Simulation summary

GGA-PBEsol gives TiMoSi4 in F222 (+2% axial strain along [100] at fixed cross-section) a density of states within about 0.2 eV of the Fermi energy of 0.392 states/eV per atom, an E_strain of 6.413 meV per atom and a uniaxial stress (tension positive) of 7.661 GPa.
GGA-PBE predicts that Ga4SbAs2P in P-42m ((001)-plane biaxial strain: +3%) has an εzz (z normal to the (001) plane) of -2.574 %.
revPBE predicts that Nb3NiSi4 in Pm (remark: doubtful: it includes the strain energy of another functional's geometry) has an enthalpy of formation of -0.40 eV per atom.
GGA-PBE gives Ru4GeSi in P-6m2 a V/N of 13.8 Å³ per atom.
rVV10 predicts that VNbS4 in P-6m2 (remark: without LO-TO splitting) has an ω_max(Γ) of 391 cm⁻¹.
GGA-PBEsol gives RuPtNi2 in R-3m (on the lattice of CoPtNi2) an avg. NN distance rNN of 2.508 Å and a mean Ru-site bond distance (CN = 12) of 2.536 Å.
LDA predicts that KLiPb2Cl6 in P4/mmm has a V/N of 33.2 Å³ per atom.
LAK gives PbHg4S5 in Imm2 (+2% biaxial strain in the (100) plane) a theoretical lowest direct bandgap of 1.189 eV.
PET-OMat-S (machine-learned potential) gives TiVW2N2 in C2221 ((001)-plane biaxial strain: -2%) an E_strain of 11.38 meV per atom and a mean in-plane stress σ∥ (positive = tensile) of -8.331 GPa.
rigid-ion Morse (force field) predicts that dicobalt silicate in Fd-3m (uniaxial [001] strain of +2%) has an E_strain of 2.268 meV per atom and a uniaxial stress (tension positive) of 3.664 GPa.
SevenNet-0 (machine-learned potential) gives VFe2Hf in Fm-3m a V/N of 13.8 Å³ per atom.
PET-OMAD-S+D3(BJ) (machine-learned potential) gives AlB3N4 in Imm2 (under 1.5 GPa) a V/N of 9.3 Å³ per atom.
SevenNet-l3i5 (machine-learned potential) predicts that Ag4TeO5 in P-1 (remark: without LO-TO splitting) has an ω_max(Γ) of 581 cm⁻¹.
LDA gives germanium(II) sulfide in R3m a lowest zone-centre optic mode frequency (negative when imaginary) of 75.19 cm⁻¹.
Experimentally, MnPS3 (monoclinic layered, C2/m) has a = 6.077, b = 10.55, c = 6.805 Å (powder XRD, on the paper's own axes). rev-vdW-DF2 gives manganese thiophosphate in C2/m ((001)-plane biaxial strain: -1.5%) a lattice parameter along the a axis of 5.904 Å, a unit-cell parameter b of 10.24 Å, a length of lattice vector c of 6.726 Å, a ρ_calc of 3.108 g/cc, an avg. NN distance rNN of 2.140 Å and a minimum first-shell distance around S of 2.037 Å.
GGA-PBEsol gives Ti2IrPtSi4 in Pm a mean Pt-site bond distance (CN = 7) of 2.602 Å.
GGA-PBEsol gives HfVO4 in Pc (under 4 GPa) a V/N of 10.2 Å³ per atom.
GGA-PBE predicts that NaAgO in F-43m ((001)-plane biaxial strain: +2%) has an E_strain of 4.704 meV per atom and a mean in-plane stress σ∥ (positive = tensile) of 2.456 GPa.
GGA-PBEsol predicts that CdPb3Te4 in Pm-3m has a theoretical band-gap energy of 0.00 eV.
PBE+D3(BJ) predicts that MoSeTe in P-6m2 has a stiffness matrix element C13 of 15.11 GPa, a stiffness matrix element C33 of 69.09 GPa, a stiffness matrix element C44 of 26.50 GPa and a Poisson's ratio from the Hill-averaged bulk and shear moduli of 0.192.
GGA-PBE gives Nd3Pr2Mn19B6 in P6/mmm a lattice parameter along the a axis of 5.297 Å and a length of lattice vector c of 17.05 Å.
PET-MAD-S 1.6 (machine-learned potential) gives TlNbGe2 in P63mc (remark: doubtful: it relaxed to a cell whose proportions differ from the given one's by over 8%) a V/N of 21.4 Å³ per atom.
LDA predicts that Sb7GaAs8 in Pm (constrained to the In7GaAs8 lattice) has a density of states within about 0.4 eV of the Fermi energy of 0.377 states/eV per atom.
PET-OMAD-S (machine-learned potential) gives Al2In2NAs2Sb in Pmm2 a shear modulus (VRH average) of 31.27 GPa and a VRH-averaged elastic modulus E of 81.27 GPa.